Si₄GeC₃ (P4̄3m); PET-MAD-S 1.6 (machine-learned potential); bulk elastic modulus 165 GPa
ordered W₀.₂₅Mo₀.₇₅(010) (Cmmm), film thickness 8.9 Å; LDA; E_vac − EF 4.92 eV
InGaO₃ (Cm), neutral In vacancy defect (4-fold site), 30-atom cell, chemical potentials of the pure elements; PBEsol; ΔEf 7.86 eV
SnGe3S4Se4, sheet; RPBE+D3; computed band gap 0.34 eV
LiAgGa₂Te₄ (I4̄); PBEsol; mass density 5.376 g cm⁻³; mean nearest-neighbor separation 2.654 angstrom; a 6.283 angstrom; cell parameter along the c axis 11.97 angstrom; average bond length from Ag to its 4 closest atoms 2.740 angstrom; average bond length from Li to its 4 closest atoms 2.714 angstrom
InAl2P3 (Cmc21), (100) surface, 12.0 Å film; PBE; specific surface energy 0.77 J/m²
ordered GeSe₀.₇₅Te₀.₂₅, Al replacing Ge (next to 2 Se and 1 Te) in a sheet, sublattice concentration 1/16; PBEsol; mean dopant-site bond length (CN = 3) 2.646 angstrom; areal strain based on area per atom -1.052 %
Mo₄O₂Se₃Te₃ (Pm); PBE; density of states within about 0.4 eV of the Fermi energy 0.359 states/eV per atom
ordered InAs₀.₅Sb₀.₅ (R3m), neutral In-on-As antisite (site 1 of 2), 32-atom simulation cell; PBEsol; average outward displacement of the defect's nearest neighbors 0.100 angstrom; maximum atomic displacement in the host lattice 0.106 angstrom
ordered GeS₀.₅Se₀.₅ (P2₁/m), 2D slab, 3-layer slab; WC; valence band maximum below the vacuum level 4.74 eV; vs measured: GeS0.5Se0.5 (alloy, Pnma): ionisation energy 5.6 eV (XPS)
gamma-MoC (P6̄m2); PET-OMat-S (machine-learned potential); formation enthalpy -0.21 eV/atom; vs measured: formation enthalpy -8.4 kJ/mol (simple hexagonal, 298 K)
GaAlNAs(112̄0) (R3m), film thickness 5.4 Å; PBEsol; electron affinity (EA) 4.82 eV
WN (P63mc), neutral N interstitial, 36-atom cell, W-rich; PBEsol; ΔEf 1.00 eV
Ge₂SiC (R3m), Ga replacing Si, sublattice concentration 1/7; LDA; density of states within about 0.4 eV of the Fermi energy 0.167 states/eV per atom
CoNi₂Si₆(110) (Immm), film thickness 12.3 Å; LDA; computed band gap 0.00 eV
zinc-blende SnC (F4̄3m), B replacing Sn, 25% B substitution; PBE (remark: doubtful); total spin magnetic moment of the cell 0.117 μ_B; maximum atom-resolved spin moment 0.010 μ_B
Ag₂Cd(100) (Immm), film thickness 9.1 Å; optB88-vdW; E_vac − EF 4.06 eV
WSeTe, neutral Se vacancy defect in a sheet, 36-atom simulation cell; PBE (remark: doubtful); electron affinity (EA) 4.12 eV
K2WBr3Cl3 (Fmm2); r2SCAN; mass density 3.914 g cm⁻³; mean nearest-neighbor separation 2.676 angstrom; a 9.714 angstrom; lattice constant b 10.39 angstrom; cell parameter along the c axis 10.22 angstrom; ⟨dNN⟩ for Cl 2.359 angstrom
α-PbO2-type GeO2 (Pbcn), (010) surface, 13.5 Å film; PBE0@PBE; computed band gap 3.66 eV; vs measured: bulk GeO2 (rutile, P42/mnm): band gap 4.6 eV (single crystal, spectroscopic ellipsometry)
InGaSSe (P3m1), sheet, 1 layer; PET-OMAD-S+D3(BJ) (machine-learned potential); cleaving energy 0.52 J/m²
Nb₂CN(100) (Imm2), film thickness 4.5 Å; r2SCAN; specific surface energy 2.92 J/m²
WCu(010) (Cmme), film thickness 8.2 Å; PBEsol; E_vac − EF 4.63 eV
SnGeCSi₂ (Cm); MACE-MPA-0 (machine-learned potential) (remark: doubtful: the cell and its end members may not have kept one structure); mixing energy relative to SnGe₂Si₂ and SnC₂Si₂ in the Cm structure 50.76 meV per atom
Co₂Pd(112̄0) (P3̄m1), film thickness 5.3 Å; PBE; mean nearest-neighbor separation 2.415 angstrom; film thickness measured between the outermost atomic centers 4.199 angstrom; shortest interatomic distance d_min 2.330 angstrom
Ge3Si2 (R-3m), neutral Ge-on-Si antisite (next to 4 Ge), 30-atom cell; PBEsol; average outward displacement of the defect's nearest neighbors 0.039 angstrom; maximum atomic displacement in the host lattice 0.042 angstrom
Cd3HgS3Se (P3m1); PBE; a 4.257 angstrom; cell parameter along the c axis 13.88 angstrom
TiCoPtAl (Pmmm); EAM (force field) (remark: doubtful: it relaxed to a cell whose proportions differ from the given one's by over 8%); modulus of rigidity (Hill average) 56.03 GPa; isotropic Young's modulus in the Voigt–Reuss–Hill (VRH) scheme 151.6 GPa; VRH Poisson's ratio 0.353
LuAl3 (P63/mmc), Pb substituting for Al, 1 in 18; r2SCAN; density of states within about 0.4 eV of the Fermi energy 0.306 states/eV per atom
Bi3FeNi2S8 (R-3m); PBE (remark: doubtful); formation enthalpy -0.19 eV/atom
Mg5ZnO6 (P-4m2); HSE06@PBE; computed band gap 4.03 eV
ordered Hf₀.₂₅Zr₀.₅Ti₀.₂₅N (P4/mmm); r2SCAN; formation enthalpy -1.95 eV/atom